Relaxed structures from a DFT study of Cl on P's site in AlP (F-43m)

They can include metastable forms and reference structures, such as a clean host or a free molecule. Learned potentials proposed many of the starting structures, and made any amorphous part.

A periodic cell (Al27ClP26), relaxed in r2SCAN with forces of up to 0.10 eV/Å left:
54
Lattice="-8.2175 0 8.2175 0 8.2175 8.2175 -8.2175 8.2175 0" pbc="T T T"
Al -2.737 5.465 2.747
Al -0.165 2.895 2.882
Al -5.319 8.041 2.894
P -4.107 4.101 4.108
P -6.87 6.828 4.123
P -9.588 9.575 4.097
Al -5.463 5.464 5.481
Al -0.02 5.465 5.463
Al -8.228 8.221 5.48
Al -2.742 8.18 5.472
Al -10.959 10.939 5.472
Al -5.481 10.955 5.489
P -6.889 4.119 6.824
P -9.604 6.859 6.828
P -12.336 9.575 6.841
P -6.854 9.583 6.845
P -9.595 12.321 6.836
P -4.119 6.846 6.85
Al -5.326 2.897 8.053
Al -0.163 8.053 8.053
Al -8.236 5.489 8.196
Al -2.748 5.466 8.199
Al -10.955 8.221 8.205
Al -5.481 8.212 8.213
Al -8.232 10.947 8.203
Al -2.759 10.957 8.202
Al -5.486 13.679 8.211
P -9.605 4.122 9.542
P -12.314 6.829 9.561
P -6.853 6.841 9.578
Cl -15.064 9.471 9.584
P -9.591 9.584 9.578
P -4.113 9.586 9.579
P -12.32 12.336 9.608
P -6.852 12.313 9.579
P -9.605 15.051 9.595
Al -8.222 8.213 10.946
Al -8.22 13.68 10.946
Al -2.751 8.219 10.952
Al -5.472 10.947 10.957
Al -10.949 10.953 10.952
Al -13.689 13.703 10.96
P -9.583 6.846 12.309
P -12.313 9.609 12.343
P -6.853 9.585 12.314
P -15.043 12.333 12.33
P -9.591 12.333 12.308
P -12.321 15.072 12.328
Al -5.478 8.22 13.677
Al -8.229 10.959 13.666
Al -10.961 13.685 13.688
P -9.609 9.615 15.032
P -15.055 15.05 15.039
P -12.338 12.333 15.061

A periodic cell (Al27ClP26, charge +1, net moment 1 μB), relaxed in HSE06:
54
Lattice="-8.2175 0 8.2175 0 8.2175 8.2175 -8.2175 8.2175 0" pbc="T T T"
Al -2.74 5.466 2.746
Al -0.169 2.892 2.888
Al -5.332 8.055 2.881
P -4.112 4.099 4.102
P -6.874 6.831 4.115
P -9.597 9.563 4.106
Al -2.742 2.734 5.472
Al -5.466 5.466 5.476
Al -0.017 5.466 5.467
Al -8.219 8.22 5.491
Al -2.741 8.187 5.472
Al -5.484 10.948 5.495
P -6.887 4.117 6.826
P -4.117 6.845 6.847
P -9.599 6.852 6.833
P -12.327 9.562 6.833
P -6.851 9.583 6.848
P -9.592 12.319 6.84
Al -5.322 2.893 8.047
Al -0.152 8.063 8.063
Al -8.226 5.498 8.206
Al -2.746 5.467 8.199
Al -10.943 8.22 8.213
Al -5.483 8.211 8.212
Al -8.226 10.948 8.207
Al -2.768 10.95 8.209
Al -5.489 13.669 8.214
P -9.605 4.119 9.543
P -12.319 6.831 9.556
P -6.852 6.847 9.579
Cl -15.068 9.5 9.58
P -9.586 9.584 9.58
P -4.119 9.585 9.577
P -12.32 12.332 9.61
P -6.853 12.312 9.579
P -9.6 15.052 9.601
Al -8.221 8.212 10.946
Al -2.762 8.219 10.945
Al -10.939 10.947 10.948
Al -8.216 13.669 10.943
Al -5.481 5.494 10.951
Al -5.479 10.948 10.951
P -9.585 6.845 12.312
P -12.319 9.608 12.334
P -6.855 9.585 12.31
P -15.041 12.33 12.329
P -9.595 12.332 12.315
P -12.326 15.067 12.323
Al -5.487 8.219 13.667
Al -8.223 10.952 13.66
Al -10.962 13.692 13.687
P -9.603 9.614 15.042
P -15.05 15.052 15.045
P -12.332 12.331 15.056

A periodic cell (Al27ClP26, charge -2), relaxed in HSE06:
54
Lattice="-8.2175 0 8.2175 0 8.2175 8.2175 -8.2175 8.2175 0" pbc="T T T"
Al -2.748 2.748 -0.001
Al -2.745 5.472 2.732
Al -0.042 2.832 2.86
Al -5.274 8.086 2.94
P -4.111 4.116 4.101
P -6.855 6.841 4.109
P -9.569 9.585 4.09
Al -2.756 2.713 5.466
Al -5.478 5.464 5.486
Al -0.063 5.525 5.511
Al -8.203 8.22 5.474
Al -2.651 8.098 5.565
P -9.583 6.859 6.845
P -12.341 9.582 6.849
P -6.853 9.612 6.834
P -9.605 12.295 6.831
P -6.861 4.102 6.862
P -4.177 6.858 6.867
Al -0.683 7.555 7.535
Al -5.319 2.862 8.143
Al -2.697 5.54 8.147
Al -8.206 5.477 8.224
Al -10.97 8.217 8.218
Al -5.518 8.221 8.211
Al -8.233 10.942 8.2
Al -5.491 13.688 8.206
P -9.568 4.102 9.581
P -12.336 6.847 9.568
P -6.85 6.856 9.588
P -9.607 9.607 9.576
P -4.117 9.593 9.571
P -6.855 12.321 9.579
P -12.289 12.385 9.591
P -9.616 15.061 9.649
Cl -14.923 9.682 9.747
Al -8.221 8.225 10.916
Al -8.219 13.689 10.946
Al -2.758 8.229 10.958
Al -10.989 10.952 10.965
Al -5.475 10.951 10.956
Al -13.692 13.69 10.958
P -9.566 6.852 12.254
P -6.86 9.592 12.316
P -9.587 12.332 12.312
P -12.315 15.073 12.329
P -12.244 9.577 12.412
P -15.059 12.373 12.352
Al -5.473 8.222 13.669
Al -13.683 10.956 13.672
Al -8.218 10.968 13.68
Al -10.957 13.688 13.695
P -9.607 9.682 15.039
P -15.01 15.055 15.022
P -12.331 12.333 15.068

A periodic cell (Al27ClP26, charge -1, net moment 1 μB), relaxed in HSE06:
54
Lattice="-8.2175 0 8.2175 0 8.2175 8.2175 -8.2175 8.2175 0" pbc="T T T"
Al -5.479 2.744 2.737
Al -0.068 2.852 2.867
Al -5.313 8.119 2.904
P -4.112 4.119 4.109
P -6.861 6.854 4.103
P -9.58 9.588 4.098
Al -10.955 5.477 5.48
Al -5.477 5.481 5.489
Al -0.055 5.529 5.514
Al -8.21 8.229 5.484
Al -10.962 10.946 5.476
Al -2.649 8.123 5.568
P -6.861 4.108 6.849
P -9.588 6.861 6.85
P -12.339 9.586 6.846
P -6.85 9.612 6.84
P -9.599 12.309 6.836
P -4.162 6.858 6.87
Al -0.672 7.56 7.547
Al -5.337 2.864 8.138
Al -8.211 5.486 8.222
Al -2.697 5.533 8.164
Al -10.958 8.231 8.221
Al -5.508 8.224 8.213
Al -8.236 10.953 8.201
Al -2.751 10.964 8.215
Al -5.497 13.695 8.207
P -9.582 4.109 9.577
P -12.336 6.855 9.572
P -6.851 6.859 9.586
P -9.599 9.609 9.585
P -4.121 9.597 9.578
P -6.858 12.326 9.577
P -12.301 12.371 9.602
Cl -14.937 9.687 9.726
P -9.626 15.065 9.652
Al -8.221 8.226 10.929
Al -8.226 13.695 10.94
Al -10.953 5.482 10.958
Al -5.479 5.482 10.959
Al -2.761 8.232 10.961
Al -10.971 10.957 10.968
P -9.568 6.857 12.269
P -6.855 9.599 12.315
P -9.584 12.339 12.316
P -12.317 15.074 12.332
P -12.257 9.578 12.399
P -15.051 12.364 12.351
Al -5.475 8.226 13.669
Al -13.682 10.959 13.688
Al -8.223 10.966 13.68
P -15.005 15.06 15.02
P -9.597 9.683 15.053
P -12.331 12.341 15.074

A periodic cell (Al27ClP26, net moment 2 μB), relaxed in HSE06:
54
Lattice="-8.2175 0 8.2175 0 8.2175 8.2175 -8.2175 8.2175 0" pbc="T T T"
Al -5.476 2.737 2.738
Al -2.737 5.474 2.746
Al -0.087 2.84 2.867
Al -5.34 8.115 2.874
P -4.108 4.109 4.106
P -6.859 6.844 4.107
P -9.584 9.573 4.105
Al -10.953 5.477 5.48
Al -5.466 5.471 5.484
Al -0.02 5.48 5.475
Al -8.21 8.219 5.487
Al -2.718 8.178 5.496
Al -10.959 10.95 5.477
Al -5.479 10.953 5.484
P -6.862 4.107 6.848
P -9.584 6.853 6.847
P -12.328 9.571 6.841
P -6.851 9.595 6.847
P -9.593 12.324 6.839
P -4.125 6.854 6.854
Al -0.528 7.699 7.689
Al -5.33 2.854 8.114
Al -8.21 5.486 8.22
Al -2.738 5.483 8.194
Al -10.949 8.219 8.219
Al -5.493 8.212 8.209
Al -8.23 10.95 8.202
Al -2.76 10.959 8.225
Al -5.487 13.675 8.22
P -9.581 4.109 9.572
P -12.33 6.847 9.569
P -6.851 6.857 9.583
P -9.588 9.594 9.58
P -4.122 9.589 9.578
P -12.317 12.349 9.61
P -6.853 12.313 9.579
P -9.626 15.037 9.637
Cl -14.95 9.662 9.711
Al -8.222 8.214 10.94
Al -8.209 13.675 10.946
Al -5.48 5.493 10.953
Al -2.763 8.228 10.954
Al -10.952 10.951 10.953
P -9.578 6.853 12.305
P -6.854 9.589 12.311
P -15.042 12.343 12.329
P -9.587 12.334 12.319
P -12.317 15.069 12.328
P -12.3 9.604 12.353
Al -5.478 8.225 13.665
Al -8.209 10.961 13.668
P -9.621 9.659 15.026
P -15.016 15.037 15.02
P -12.327 12.333 15.066

A periodic cell (Al27ClP26), relaxed in HSE06:
54
Lattice="-8.2175 0 8.2175 0 8.2175 8.2175 -8.2175 8.2175 0" pbc="T T T"
Al -0.089 2.873 2.864
Al -5.341 8.129 2.876
P -4.108 4.116 4.106
P -6.865 6.852 4.095
P -9.583 9.579 4.098
Al -5.473 5.486 5.484
Al -0.043 5.52 5.523
Al -8.209 8.229 5.492
Al -10.953 10.956 5.477
Al -2.659 8.14 5.553
P -6.871 4.105 6.835
P -9.59 6.855 6.844
P -12.335 9.578 6.845
P -6.843 9.597 6.848
P -9.589 12.303 6.843
P -4.145 6.845 6.865
Al -0.645 7.566 7.568
Al -5.349 2.878 8.118
Al -8.215 5.492 8.218
Al -2.689 5.52 8.174
Al -10.943 8.229 8.223
Al -5.492 8.212 8.215
Al -2.756 10.945 8.208
Al -8.226 10.95 8.207
Al -5.494 13.684 8.203
P -9.593 4.104 9.564
P -6.847 6.847 9.585
P -12.339 6.853 9.568
P -9.587 9.597 9.588
P -4.121 9.59 9.582
P -12.308 12.343 9.606
P -6.854 12.325 9.577
Cl -14.952 9.662 9.703
P -9.625 15.055 9.653
Al -8.217 8.214 10.938
Al -8.229 13.683 10.937
Al -10.948 5.486 10.958
Al -2.762 8.221 10.955
Al -10.952 10.948 10.967
Al -5.479 10.958 10.951
Al -13.693 13.697 10.957
P -9.566 6.846 12.283
P -6.848 9.59 12.308
P -15.041 12.344 12.345
P -9.581 12.331 12.32
P -12.317 15.073 12.332
P -12.273 9.577 12.38
Al -5.477 8.22 13.667
Al -13.682 10.949 13.701
Al -8.225 10.945 13.671
Al -10.956 13.69 13.693
P -14.997 15.052 15.02
P -9.594 9.668 15.053
P -12.325 12.332 15.071

A periodic cell (Al27ClP26, charge +2), relaxed in DD-RSH-CAM:
54
Lattice="-8.2175 0 8.2175 0 8.2175 8.2175 -8.2175 8.2175 0" pbc="T T T"
Al -2.739 5.478 2.754
Al -0.171 2.918 2.907
Al -5.325 8.066 2.889
P -4.108 4.106 4.106
P -6.874 6.841 4.114
P -9.593 9.559 4.117
Al -2.736 2.751 5.48
Al -10.955 5.484 5.476
Al -5.46 5.478 5.477
Al -0.01 5.479 5.482
Al -8.204 8.226 5.51
Al -2.734 8.198 5.479
Al -5.48 10.947 5.513
P -6.884 4.123 6.832
P -9.59 6.854 6.841
P -12.316 9.559 6.839
P -4.107 6.85 6.851
P -6.843 9.588 6.861
P -9.58 12.325 6.852
Al -5.316 2.908 8.051
Al -0.137 8.08 8.075
Al -8.21 5.517 8.22
Al -2.733 5.477 8.205
Al -10.922 8.226 8.227
Al -5.474 8.216 8.219
Al -2.773 10.95 8.218
Al -8.213 10.954 8.219
Al -5.484 13.663 8.225
P -9.601 4.124 9.546
P -12.317 6.841 9.556
P -6.845 6.862 9.586
Cl -15.061 9.537 9.577
P -9.571 9.589 9.588
P -4.118 9.591 9.585
P -12.312 12.336 9.622
P -6.845 12.315 9.587
P -9.587 15.061 9.614
Al -2.767 8.225 10.945
Al -8.207 13.664 10.947
Al -5.481 5.513 10.95
Al -8.213 8.217 10.956
Al -10.92 10.947 10.951
Al -5.477 10.954 10.956
P -9.58 6.85 12.323
P -12.315 9.618 12.334
P -6.848 9.59 12.314
P -15.027 12.338 12.339
P -9.59 12.337 12.326
P -12.32 15.07 12.327
Al -5.485 8.224 13.663
Al -8.213 10.951 13.657
P -9.592 9.622 15.056
P -12.322 12.337 15.059
P -15.034 15.061 15.061

A periodic cell (Al27ClP26, charge +1, net moment 1 μB), relaxed in DD-RSH-CAM:
54
Lattice="-8.2175 0 8.2175 0 8.2175 8.2175 -8.2175 8.2175 0" pbc="T T T"
Al -2.74 5.466 2.746
Al -0.169 2.892 2.888
Al -5.332 8.055 2.881
P -4.112 4.099 4.102
P -6.874 6.831 4.115
P -9.597 9.563 4.106
Al -2.742 2.734 5.472
Al -5.466 5.466 5.476
Al -0.017 5.466 5.467
Al -8.219 8.22 5.491
Al -2.741 8.187 5.472
Al -5.484 10.948 5.495
P -6.887 4.117 6.826
P -4.117 6.845 6.847
P -9.599 6.852 6.833
P -12.327 9.562 6.833
P -6.851 9.583 6.848
P -9.592 12.319 6.84
Al -5.322 2.893 8.047
Al -0.152 8.063 8.063
Al -8.226 5.498 8.206
Al -2.746 5.467 8.199
Al -10.943 8.22 8.213
Al -5.483 8.211 8.212
Al -8.226 10.948 8.207
Al -2.768 10.95 8.209
Al -5.489 13.669 8.214
P -9.605 4.119 9.543
P -12.319 6.831 9.556
P -6.852 6.847 9.579
Cl -15.068 9.5 9.58
P -9.586 9.584 9.58
P -4.119 9.585 9.577
P -12.32 12.332 9.61
P -6.853 12.312 9.579
P -9.6 15.052 9.601
Al -8.221 8.212 10.946
Al -2.762 8.219 10.945
Al -10.939 10.947 10.948
Al -8.216 13.669 10.943
Al -5.481 5.494 10.951
Al -5.479 10.948 10.951
P -9.585 6.845 12.312
P -12.319 9.608 12.334
P -6.855 9.585 12.31
P -15.041 12.33 12.329
P -9.595 12.332 12.315
P -12.326 15.067 12.323
Al -5.487 8.219 13.667
Al -8.223 10.952 13.66
Al -10.962 13.692 13.687
P -9.603 9.614 15.042
P -15.05 15.052 15.045
P -12.332 12.331 15.056

A periodic cell (Al27ClP26, charge -2), relaxed in DD-RSH-CAM:
54
Lattice="-8.2175 0 8.2175 0 8.2175 8.2175 -8.2175 8.2175 0" pbc="T T T"
Al -2.748 2.748 0
Al -2.745 5.472 2.732
Al -0.038 2.829 2.857
Al -5.277 8.088 2.937
P -4.111 4.117 4.102
P -6.856 6.841 4.108
P -9.569 9.585 4.09
Al -2.755 2.713 5.466
Al -5.478 5.465 5.487
Al -0.059 5.522 5.508
Al -8.202 8.219 5.474
Al -2.655 8.102 5.562
P -9.583 6.859 6.845
P -12.342 9.583 6.85
P -6.852 9.612 6.835
P -9.605 12.299 6.831
P -6.861 4.102 6.862
P -4.173 6.858 6.867
Al -0.679 7.559 7.539
Al -5.324 2.858 8.146
Al -8.206 5.477 8.225
Al -2.699 5.537 8.152
Al -10.969 8.217 8.219
Al -5.518 8.22 8.211
Al -8.233 10.942 8.2
Al -5.491 13.688 8.207
P -9.568 4.102 9.581
P -12.337 6.848 9.568
P -6.85 6.857 9.587
P -9.607 9.607 9.576
P -4.118 9.593 9.571
P -6.855 12.32 9.579
P -12.292 12.383 9.592
P -9.617 15.061 9.649
Cl -14.921 9.683 9.748
Al -8.221 8.224 10.917
Al -8.219 13.688 10.945
Al -2.758 8.23 10.958
Al -10.988 10.952 10.965
Al -5.475 10.95 10.955
Al -13.693 13.691 10.957
P -9.566 6.853 12.257
P -6.86 9.592 12.316
P -9.587 12.333 12.312
P -15.058 12.37 12.35
P -12.315 15.074 12.329
P -12.246 9.58 12.41
Al -5.473 8.222 13.669
Al -13.683 10.956 13.674
Al -8.218 10.967 13.679
Al -10.957 13.687 13.695
P -9.608 9.682 15.038
P -15.01 15.055 15.022
P -12.331 12.334 15.069

A periodic cell (Al27ClP26, charge -1, net moment 1 μB), relaxed in DD-RSH-CAM:
54
Lattice="-8.2175 0 8.2175 0 8.2175 8.2175 -8.2175 8.2175 0" pbc="T T T"
Al -5.479 2.743 2.737
Al -0.065 2.849 2.863
Al -5.315 8.12 2.902
P -4.112 4.119 4.109
P -6.861 6.854 4.102
P -9.578 9.588 4.098
Al -10.955 5.476 5.481
Al -5.476 5.482 5.489
Al -0.051 5.526 5.511
Al -8.21 8.229 5.485
Al -10.961 10.947 5.476
Al -2.652 8.128 5.565
P -6.862 4.108 6.849
P -9.588 6.86 6.85
P -12.34 9.587 6.848
P -6.85 9.612 6.84
P -9.598 12.312 6.836
P -4.159 6.858 6.87
Al -0.668 7.563 7.551
Al -5.341 2.861 8.141
Al -8.21 5.486 8.222
Al -2.7 5.53 8.168
Al -10.957 8.231 8.221
Al -5.507 8.223 8.212
Al -8.236 10.953 8.201
Al -2.751 10.964 8.215
Al -5.497 13.695 8.208
P -9.582 4.109 9.577
P -12.336 6.856 9.571
P -6.851 6.86 9.586
P -9.598 9.609 9.585
P -4.121 9.597 9.578
P -6.858 12.325 9.577
P -12.304 12.368 9.604
Cl -14.935 9.687 9.728
P -9.627 15.065 9.652
Al -8.222 8.226 10.93
Al -8.225 13.695 10.94
Al -10.953 5.482 10.958
Al -5.479 5.483 10.959
Al -2.762 8.232 10.961
Al -10.97 10.956 10.968
P -9.568 6.858 12.272
P -6.855 9.599 12.314
P -9.583 12.34 12.316
P -15.05 12.361 12.349
P -12.316 15.075 12.333
P -12.259 9.581 12.397
Al -5.475 8.227 13.669
Al -13.682 10.959 13.689
Al -8.223 10.965 13.679
P -15.005 15.06 15.019
P -9.598 9.683 15.052
P -12.331 12.342 15.074

A periodic cell (Al27ClP26, net moment 2 μB), relaxed in DD-RSH-CAM:
54
Lattice="-8.2175 0 8.2175 0 8.2175 8.2175 -8.2175 8.2175 0" pbc="T T T"
Al -5.476 2.737 2.738
Al -2.737 5.474 2.746
Al -0.084 2.838 2.863
Al -5.341 8.117 2.873
P -4.108 4.109 4.106
P -6.86 6.845 4.106
P -9.583 9.573 4.103
Al -10.953 5.477 5.48
Al -5.466 5.471 5.483
Al -0.018 5.479 5.473
Al -8.209 8.219 5.487
Al -2.72 8.179 5.494
Al -10.959 10.949 5.477
Al -5.479 10.952 5.485
P -6.862 4.107 6.848
P -9.584 6.853 6.847
P -12.329 9.571 6.842
P -6.851 9.595 6.847
P -9.593 12.325 6.839
P -4.123 6.855 6.854
Al -0.523 7.704 7.693
Al -5.334 2.852 8.118
Al -8.209 5.486 8.221
Al -2.739 5.482 8.195
Al -10.949 8.219 8.219
Al -5.493 8.212 8.209
Al -8.23 10.949 8.202
Al -2.761 10.959 8.225
Al -5.488 13.675 8.221
P -9.581 4.109 9.572
P -12.331 6.848 9.568
P -6.851 6.859 9.582
P -9.588 9.594 9.58
P -4.122 9.589 9.577
P -12.319 12.347 9.611
P -6.853 12.313 9.578
P -9.626 15.037 9.636
Cl -14.946 9.662 9.713
Al -8.223 8.214 10.94
Al -8.208 13.675 10.946
Al -5.481 5.494 10.953
Al -2.764 8.229 10.953
Al -10.952 10.95 10.953
P -9.578 6.853 12.306
P -6.854 9.59 12.31
P -15.041 12.341 12.328
P -9.587 12.334 12.319
P -12.317 15.07 12.329
P -12.301 9.605 12.352
Al -5.478 8.225 13.664
Al -8.209 10.961 13.668
P -9.622 9.659 15.025
P -15.017 15.037 15.02
P -12.327 12.334 15.066

A periodic cell (Al27ClP26), relaxed in DD-RSH-CAM:
54
Lattice="-8.2175 0 8.2175 0 8.2175 8.2175 -8.2175 8.2175 0" pbc="T T T"
Al -0.088 2.869 2.86
Al -5.346 8.13 2.872
P -4.108 4.117 4.107
P -6.864 6.853 4.095
P -9.583 9.58 4.098
Al -5.471 5.487 5.485
Al -0.037 5.514 5.517
Al -2.666 8.147 5.545
Al -8.209 8.229 5.492
Al -5.465 10.95 5.485
Al -10.952 10.957 5.479
P -6.872 4.105 6.835
P -9.59 6.856 6.843
P -12.335 9.579 6.846
P -6.843 9.596 6.848
P -9.588 12.308 6.844
P -4.14 6.846 6.865
Al -0.636 7.574 7.577
Al -5.353 2.874 8.119
Al -8.216 5.491 8.216
Al -2.695 5.514 8.18
Al -10.944 8.229 8.223
Al -5.491 8.212 8.215
Al -2.755 10.946 8.208
Al -8.226 10.95 8.207
Al -5.493 13.684 8.203
P -9.593 4.104 9.564
P -6.847 6.847 9.584
P -12.34 6.854 9.569
P -9.587 9.597 9.588
P -4.12 9.59 9.583
P -12.311 12.34 9.607
P -6.853 12.325 9.578
Cl -14.952 9.66 9.704
P -9.627 15.053 9.652
Al -8.217 8.213 10.939
Al -8.228 13.683 10.938
Al -10.947 5.486 10.96
Al -2.761 8.222 10.956
Al -10.951 10.948 10.966
Al -5.478 10.958 10.951
Al -13.692 13.698 10.958
P -9.566 6.847 12.288
P -6.847 9.59 12.308
P -15.04 12.341 12.342
P -9.581 12.331 12.319
P -12.316 15.073 12.332
P -12.277 9.58 12.376
Al -5.476 8.221 13.668
Al -8.225 10.946 13.671
Al -10.955 13.689 13.693
P -9.597 9.667 15.049
P -14.998 15.05 15.018
P -12.326 12.332 15.072
